Simulation summary

Se_Fe in rhombohedral LiLa2FeO6 in #148 (1 in 4) was studied in r2SCAN+rVV10 (remark: not the ground state), where its substitution energy equals 1.8 eV. In the lab, undoped Sr2SnO4 (Cmce) shows an optical gap of 4.6 eV (roughly, at an unstated temperature, by optical absorption). Within HSE, Cr_Sn in tetragonal Sr2SnO4 in #138 (1 in 4) (remark: doubtful) is found to have a computed widest gap near the Fermi level of 2.472 eV.